Ta5Nb4Ru (space group P4/mmm), (110) surface, 9.1 Å film by DFT-HSE06 -> theoretical energy gap 0.00 eV
CdMg4ZnO6 (space group Cm) by DFT-PBEsol -> theoretical energy gap 1.83 eV
ordered InP0.25Sb0.75 (space group Cm) by DFT-r2SCAN -> theoretical energy gap 0.00 eV
SnTe (space group P63/mmc) by DFT-r2SCAN -> theoretical energy gap 0.00 eV; vs measured: SnTe (rock salt, Fm-3m): band gap 0.18 eV